Formula; Space group; Case; Method; Volume [Å³ per atom]; measured
BaZnCu₂P₂; P3̄m1; -; r2SCAN; 18.0; -
AlGaO3; C2/c; -0.8% biaxial strain in the (001) plane; PET-OMAD-S (machine-learned potential); 9.8; -
Ta₅Mo₃N₈; Amm2; -; r2SCAN; 10.4; -
TiNiSi-type MnCoSi; -; +2% biaxial strain parallel to (001); PBEsol; 11.8; unstrained MnCoSi (Pnma): volume = 12.27 Å³/atom (diffraction)